DFT results

MgHfNi2 (space group Fm-3m) by DFT-PBEsol => lowest optical phonon at the zone centre (negative if imaginary) 136.7 cm⁻¹
BeZn3S4 (space group I-42m) by PET-OMAD-S (machine-learned potential) => lowest optical phonon at the zone centre (negative if imaginary) 101.3 cm⁻¹
BeMg2Zn2Te5 (space group R3m), -1.2% uniaxial strain along [1-100] by DFT-r2SCAN => lowest optical phonon at the zone centre (negative if imaginary) 27.82 cm⁻¹, mean electronic relative permittivity 6.408, long-wavelength refractive index (mean over directions) 2.531
AlInSi2S6 (space group Cm), +1.2% uniaxial strain along [100] by r2SCAN+D3(BJ) => lowest optical phonon at the zone centre (negative if imaginary) 66.57 cm⁻¹
CrGa2 (space group P6/mmm) by HISS => lowest optical phonon at the zone centre (negative if imaginary) 43.73 cm⁻¹
Mo2Si (space group I4/mcm), +5.4% shear strain between [100] and [001] by DFT (LDA) => lowest optical phonon at the zone centre (negative if imaginary) 143.5 cm⁻¹
B-tantala by DFT-PBEsol => lowest optical phonon at the zone centre (negative if imaginary) 82.27 cm⁻¹, mean electronic relative permittivity 5.664, long-wavelength refractive index (mean over directions) 2.380 [experiment: Ta2O5 (phase not stated): electronic permittivity = 4.84 (refractive index squared), refractive index = 2.28 (at 400 nm)]
scandium niobate (space group F-43m), cell parameters taken from AlNbO4 by r2SCAN+D3(BJ)-ATM => lowest optical phonon at the zone centre (negative if imaginary) -268.1 cm⁻¹, mean electronic relative permittivity 2.464, long-wavelength refractive index (mean over directions) 1.570, birefringence (extraordinary less ordinary index) 0.000
In5Ga2Sb3As4 (space group R3m) by BEEF-vdW => lowest optical phonon at the zone centre (negative if imaginary) 23.15 cm⁻¹
Ti2InC (space group P63/mmc) by MACE-MPA-0 (machine-learned potential) => lowest optical phonon at the zone centre (negative if imaginary) 60.49 cm⁻¹
Ca2Au2PSb (space group P3m1), under 2 GPa by DFT-r2SCAN => lowest optical phonon at the zone centre (negative if imaginary) 54.22 cm⁻¹
Pb4SSe2Te (space group P4/mmm), -1% biaxial strain in the (001) plane by PET-MAD-S 1.6 (machine-learned potential) => lowest optical phonon at the zone centre (negative if imaginary) -55.29 cm⁻¹
K2NiF4-type C2S, [001]–[100] shear strain: +1.5% by rigid-ion Morse (force field) => lowest optical phonon at the zone centre (negative if imaginary) 184.6 cm⁻¹
Mg3LaAl8 (space group P3m1) by DFT-PBEsol => lowest optical phonon at the zone centre (negative if imaginary) 99.95 cm⁻¹, resistivity from phonons at 300 K (in the basal plane) 18.34 μΩ cm, resistivity from phonons at 300 K (along c) 36.82 μΩ cm, electron-phonon coupling constant λ 0.349, electrons' mean free path at 300 K 9.099 nm
ordered PbS0.8Te0.2 (space group R-3m), biaxially strained by +2% in the (11-20) plane by DFT-r2SCAN => lowest optical phonon at the zone centre (negative if imaginary) -55.87 cm⁻¹
Ba3MoO6 (space group C2/m), biaxially strained by +1% in the (010) plane by DFT-PBEsol => lowest optical phonon at the zone centre (negative if imaginary) 68.46 cm⁻¹, mean electronic relative permittivity 4.930, long-wavelength refractive index (mean over directions) 2.220
NaAgHgGeSSe3 (space group P1), +2% equibiaxial strain in (010), other strain components zero by DFT-HSE06 => lowest optical phonon at the zone centre (negative if imaginary) 28.58 cm⁻¹
RhSbSe (space group P213) by DFT-PBEsol => lowest optical phonon at the zone centre (negative if imaginary) 99.19 cm⁻¹, mean lattice thermal conductivity at 300 K 18.30 W/(m K), mean lattice thermal conductivity at 300 K with a single isotope of each element 19.10 W/(m K)
zirconium orthosilicate (space group P63mc) by DFT-r2SCAN => lowest optical phonon at the zone centre (negative if imaginary) 17.62 cm⁻¹
Fe3Ni (space group P63/mmc) by MEAM (force field) (remark: not the ground state) => lowest optical phonon at the zone centre (negative if imaginary) -77.20 cm⁻¹
ordered Sn0.4Ge0.3Si0.3 (space group Imm2) by MACE-MPA-0 (machine-learned potential) => lowest optical phonon at the zone centre (negative if imaginary) 38.86 cm⁻¹
alpha-germanium monotelluride, biaxially strained by -0.5% in the (0001) plane by DFT-PBEsol => lowest optical phonon at the zone centre (negative if imaginary) 81.60 cm⁻¹, lattice thermal conductivity along the c axis at 300 K 3.752 W/(m K) [experiment: unstrained GeTe (R3m): thermal conductivity = 1.75 W/(m K) (polycrystal, 295 K, less the electrons' part, laser flash)]
Ti2MoZn (space group Fm-3m) by PET-OMat-S (machine-learned potential) => lowest optical phonon at the zone centre (negative if imaginary) 160.0 cm⁻¹
BaCdO2 (space group Pnma) by DFT-PBEsol => lowest optical phonon at the zone centre (negative if imaginary) 49.44 cm⁻¹